hexagonal tungsten disilicide, +0.8% (0001) biaxial strain by DFT (PBE) (remark: without LO-TO splitting) → highest zone-center phonon frequency 409 cm⁻¹ [measured: WSi2 (I4/mmm): highest zone-centre phonon 450 cm⁻¹ (film, Raman scattering)]
V$_{3}$C$_{2}$ (Pnma) by MACE-MPA-0 (machine-learned potential) (remark: without LO-TO splitting) → highest zone-center phonon frequency 569 cm⁻¹
PtCu2 (I4/mmm) by DFT (PBE) (remark: without LO-TO splitting) → highest zone-center phonon frequency 226 cm⁻¹
SnGeSi6 (R3m), +1.2% biaxial strain in the (0001) plane by DFT (PBE) (remark: without LO-TO splitting) → highest zone-center phonon frequency 457 cm⁻¹
Cu2InGaO4 (P-3m1), +2.4% uniaxial strain along [1-100], other dimensions held by MACE-MPA-0 (machine-learned potential) (remark: without LO-TO splitting) → highest zone-center phonon frequency 642 cm⁻¹
2H-SiC (P63mc), -1.5% uniaxial strain along [0001] by DFT (PBEsol) (remark: without LO-TO splitting) → highest zone-center phonon frequency 849 cm⁻¹ [measured: unstrained SiC (3-layer polytype, F-43m): highest zone-centre phonon 795 cm⁻¹ (Raman)]
K$_{5}$AgS$_{3}$ (P-62m) by DFT (LDA) (remark: without LO-TO splitting) → highest zone-center phonon frequency 271 cm⁻¹
zinc-blende indium antimonide (F-43m), -1.5% (001) biaxial strain by DFT (PBEsol) (remark: without LO-TO splitting) → highest zone-center phonon frequency 180 cm⁻¹ [measured: unstrained InSb (zincblende, F-43m): highest zone-centre phonon 179.6 cm⁻¹ (300 K, polarized micro-Raman)]
WC-type molybdenum phosphide, +2.4% equibiaxial strain in (0001), other strain components zero by DFT (PBEsol) (remark: without LO-TO splitting) → highest zone-center phonon frequency 388 cm⁻¹ [measured: unstrained MoP (P-6m2): highest zone-centre phonon 409 cm⁻¹ (single crystal, Raman at room temperature)]
rutile hafnium oxide, +3.6% axial strain in the [100] direction by DFT (PBEsol) (remark: without LO-TO splitting) → highest zone-center phonon frequency 784 cm⁻¹ [measured: unstrained HfO2 (P21/c): highest zone-centre phonon 773 cm⁻¹ (Raman scattering)]
AlIn$_{3}$As$_{4}$ (P-43m) by DFT (r2SCAN) (remark: without LO-TO splitting) → highest zone-center phonon frequency 328 cm⁻¹
cubic SrTiO3 (Pm-3m), +0.8% uniaxial strain along [111] by rigid-ion Morse (force field) (remark: without LO-TO splitting) → highest zone-center phonon frequency 692 cm⁻¹ [measured: unstrained SrTiO3 (cubic perovskite, Pm-3m): highest zone-centre phonon 546 cm⁻¹ (earlier experimental reports)]